With MACE-MPA-0+D3(BJ) (machine-learned potential), we obtain for Al4SeS3 (#8) (remark: without LO-TO splitting) a maximum zone-center phonon frequency (no LO-TO splitting) of 427 cm-1.

With hybrid DFT (HSE06), we obtain for Ir4Cu3 (R3) (remark: without LO-TO splitting) a maximum zone-center phonon frequency (no LO-TO splitting) of 226 cm-1.

Calculations on Sc3InGa2N6 (P3m1) with PET-OMAD-S (machine-learned potential) (remark: without LO-TO splitting) yield a maximum zone-center phonon frequency (no LO-TO splitting) of 651 cm-1.

With r2SCAN+D3(BJ), we obtain for α-quartz GeO2 (P3121) (-1.5% biaxial strain in the (0001) plane) (remark: without LO-TO splitting) a maximum zone-center phonon frequency (no LO-TO splitting) of 940 cm-1. Experimentally, unstrained GeO2 (P3121) has a highest zone-centre phonon of 960 cm⁻¹ (Raman).

Calculations on Al2ScN3 (#156) (at 8 GPa) with DFT-PBEsol (remark: without LO-TO splitting) yield a maximum zone-center phonon frequency (no LO-TO splitting) of 804 cm-1.

Calculations on CuIn2PSe2 (I-4m2) (at 4 GPa) with DFT-PBEsol (remark: without LO-TO splitting) yield a maximum zone-center phonon frequency (no LO-TO splitting) of 333 cm-1.

Calculations on gallium arsenate (GaAsO4) (#65) with DFT (r2SCAN) (remark: without LO-TO splitting) yield a maximum zone-center phonon frequency (no LO-TO splitting) of 838 cm-1.

Calculations on GaBAs2 (P-4m2) (at 6 GPa) with DFT (r2SCAN) (remark: without LO-TO splitting) yield a maximum zone-center phonon frequency (no LO-TO splitting) of 646 cm-1.

With DFT (LDA), we obtain for rock-salt scandium nitride (+3% uniaxial strain along [111]) (remark: without LO-TO splitting) a maximum zone-center phonon frequency (no LO-TO splitting) of 307 cm-1. In experiments on ScN (Fm-3m), the highest zone-centre phonon is 340.7 cm⁻¹ (film, spectroscopic ellipsometry).

Calculations on Ga2Sc (#191) with DFT-PBEsol (remark: without LO-TO splitting) yield a maximum zone-center phonon frequency (no LO-TO splitting) of 247 cm-1.

With DFT-PBEsol, we obtain for Cu3Ti-type SnCu3 (-3.6% biaxial strain in the (010) plane, other dimensions held) (remark: without LO-TO splitting) a maximum zone-center phonon frequency (no LO-TO splitting) of 272 cm-1.

With PET-OMat-S (machine-learned potential), we obtain for W3Mo (#71) (+1% biaxial strain in the (010) plane) (remark: without LO-TO splitting) a maximum zone-center phonon frequency (no LO-TO splitting) of 240 cm-1.